r2SCAN predicts that hexagonal HfMnGaC (hafnium manganese gallium carbide) (P-6m2) (spins ferromagnetic) (remark: doubtful) has an atomic volume of 13.8 Å3/atom.

PET-MAD-S 1.6 (machine-learned potential) gives cubic RbK2AsF6 (Fm-3m) an atomic volume of 19.9 Å3/atom.

PBEsol predicts that tetragonal YbCo2Ga2 intermetallic (I4/mmm) (-2% biaxial strain in the (001) plane) has an atomic volume of 15.3 Å3/atom.

SevenNet-l3i5 (machine-learned potential) gives monoclinic In3BN2As2 (Cm) an atomic volume of 18.0 Å3/atom.

r2SCAN gives trigonal KMnBiCl6 (potassium manganese bismuth chloride) (P312) an atomic volume of 30.4 Å3/atom.

MACE-MPA-0 (machine-learned potential) predicts that pyrite-type PtO2 has an atomic volume of 10.4 Å3/atom.

r2SCAN gives Hf4Co2Cu (R-3m) (+1.2% uniaxial strain along [0001]) an atomic volume of 17.3 Å3/atom.

PET-OMAD-S (machine-learned potential) gives rhombohedral In6AlSb7 (indium aluminum antimonide) (R3m) an atomic volume of 33.8 Å3/atom.

PET-OMat-S (machine-learned potential) gives tetragonal TaNbCo4Mo2 intermetallic (P-4m2) (+0.5% biaxial strain in the (001) plane) an atomic volume of 13.7 Å3/atom.

PET-OMat-S (machine-learned potential) predicts that tetragonal NbTiPbBaO6 (I4/mmm) (at 1.5 GPa) has an atomic volume of 13.4 Å3/atom.

r2SCAN+SOC gives Nb5C4N (R-3m) (at 5 GPa) an atomic volume of 11.0 Å3/atom.

PBEsol gives trigonal Zn2Mg2S3Se (P3m1) an atomic volume of 21.7 Å3/atom.

SevenNet-l3i5 (machine-learned potential) predicts that NaLi2Ba3SbBi2 (Amm2) has an atomic volume of 34.9 Å3/atom.

r2SCAN predicts that tetragonal Hf5MoNi4 intermetallic (P4/mmm) has an atomic volume of 16.3 Å3/atom.

r2SCAN predicts that rhombohedral Ga3In5As5Sb3 (R3m) (+1.2% biaxial strain in the (0001) plane) has an atomic volume of 29.4 Å3/atom.

PBEsol predicts that tetragonal Sc3PtNi2 intermetallic (P4/mmm) has an atomic volume of 15.9 Å3/atom.

PBEsol gives tetragonal SrPdGe3 (strontium palladium germanide) (I4mm) an atomic volume of 20.2 Å3/atom.

In the lab, unstrained TiSi2 (Fddd) shows a volume of 14.14 Å³/atom (diffraction). HSE06 predicts that C40 TiSi2 (+0.5% uniaxial strain along [1-100]) has an atomic volume of 13.9 Å3/atom.

PBEsol gives hexagonal HfTaSi (hafnium tantalum silicide) (P-62m) an atomic volume of 17.2 Å3/atom.

PBEsol predicts that orthorhombic Au2Cs4AsP (Amm2) has an atomic volume of 34.4 Å3/atom.

r2SCAN predicts that tetragonal FeCo4Zn2Sn intermetallic (P4/mmm) (remark: doubtful) has an atomic volume of 12.4 Å3/atom.

PET-OMat-S (machine-learned potential) gives HfTiNbN3 (P3m1) an atomic volume of 10.8 Å3/atom.

HSE06 predicts that orthorhombic Ba2CoNiN2 (barium cobalt nickel nitride) (Pmmm) (remark: doubtful) has an atomic volume of 19.2 Å3/atom.

r2SCAN gives orthorhombic Ti2MoN3 (titanium molybdenum nitride) (Immm) (at 12 GPa) an atomic volume of 9.4 Å3/atom.

PBEsol gives Ta2Nb2MoP5 (P-6m2) (P-6m2 order with 13% unlike pairs) an atomic volume of 15.3 Å3/atom.

EAM (force field) gives rhombohedral Co2PtAl4 intermetallic (R-3m) an atomic volume of 13.8 Å3/atom.

r2SCAN+D3(BJ) predicts that monoclinic Al4GaInSb4P2 (Cm) has an atomic volume of 26.6 Å3/atom.

SevenNet-l3i5 (machine-learned potential) gives orthorhombic Ta3WAl12 intermetallic (Immm) (+2% biaxial strain in the (001) plane) an atomic volume of 16.1 Å3/atom.

r2SCAN predicts that orthorhombic Sc5Sb (scandium antimonide) (Cmmm) (at 2 GPa) has an atomic volume of 22.8 Å3/atom.

r2SCAN gives orthorhombic Hf2Zr4MnSn2 intermetallic (Amm2) an atomic volume of 21.2 Å3/atom.

Measurements on unstrained C8H14O4 (P1) find a volume of 8.53 Å³/atom (296 K, diffraction). r2SCAN+D3(BJ) gives triclinic C8H14O4 (P1) (-0.5% biaxial strain in the (010) plane) an atomic volume of 8.0 Å3/atom.

PBEsol gives orthorhombic InZnPO (Pmc21) an atomic volume of 17.6 Å3/atom.